Calculated properties

rVV10 run on NbZrS2Te2 [Cm] finished: density of states within about 0.2 eV of the Fermi level = 0.533 states/eV per atom, shear modulus (Hill average) = 20.31 GPa, Young's modulus (Hill average) = 50.96 GPa, Poisson's ratio (Hill average) = 0.254
SOGGA run on As3 Be3 H3 Mg1 Zn2 [R3, rhombohedral] finished: formation energy = 0.04 eV per atom
HSE06 run on Ca1 Co2 Zr1 [P4/mmm, tetragonal], same cell size and shape as CaZrIr₂ (remark: doubtful) finished: lowest optical phonon at the zone centre (negative if imaginary) = 128.9 cm⁻¹
HSE06 run on B1 Ca1 Li1 O3 [P1̄, triclinic] finished: calculated smallest direct gap = 6.607 eV
optB88-vdW run on Mg1 S1 Se1 Te1 Zn2 [C2, monoclinic] (remark: doubtful: it includes the strain energy of another functional's geometry) finished: formation energy = -0.88 eV per atom
vdW-DF2 run on rock-salt PbSe, ε_biax = -2.4% in the (110) plane finished: lowest optical phonon at the zone centre (negative if imaginary) = -31.45 cm⁻¹
DD-r²SCANH+SOC run on O1 Pb1 [Pnma, orthorhombic], at 1 gigapascals finished: calculated smallest direct gap = 2.822 eV [lab value: O1 Pb1 (P4/nmm) at ambient pressure: smallest direct gap 2.84 eV (300 K, optical absorption)]
mBJ run on Cd1 S1 Se1 Zn1 [P3m1, trigonal] finished: calculated band gap = 2.60 eV [lab value: Cd0.5Zn0.5S0.5Se0.5 (wurtzite, P63mc): band gap 2.43 eV (film, 300 K, optical transmission)]
PBEsol run on Ca1 Ga2 Sr3 [P4/mmm, tetragonal] finished: density of states within about 0.2 eV of the Fermi level = 0.803 states/eV per atom, shear modulus (Hill average) = 16.26 GPa, Young's modulus (Hill average) = 39.53 GPa, elastic constant C11 = 45.86 GPa, elastic constant C12 = 13.99 GPa, elastic constant C13 = 15.84 GPa
MACE-MPA-0 (machine-learned potential) run on P2 Pb1 Rb4 [R3̄m, rhombohedral] finished: shear modulus (Hill average) = 4.97 GPa, Young's modulus (Hill average) = 12.92 GPa, elastic constant C11 = 17.06 GPa, elastic constant C12 = 6.64 GPa, elastic constant C13 = 7.19 GPa, elastic constant C33 = 21.89 GPa
PET-OMAD-S+D3(BJ) (machine-learned potential) run on 2H-WSe₂ finished: volume = 18.8 Å³ per atom [lab value: volume 20.26 Å³/atom (diffraction)]
r²SCAN run on Mg2 Pd1 Pt1 Si4 Sr2 [C222, orthorhombic] finished: lowest optical phonon at the zone centre (negative if imaginary) = 78.68 cm⁻¹
PBEsol+D3(BJ) run on Li2AgBiCl6 [R3] finished: mean electron effective mass = 0.78 electron masses
HSE06 run on Ga3 In1 P3 Sb1 [R3m, rhombohedral], ε_biax = -0.5% in the (0001) plane finished: calculated band gap = 0.40 eV
PBEsol run on Al1 Ga3 In1 N5 [R3m, rhombohedral] finished: calculated smallest direct gap = 0.770 eV
r²SCAN run on Al4 As5 Ga4 P3 [Cm, monoclinic] finished: volume = 21.9 Å³ per atom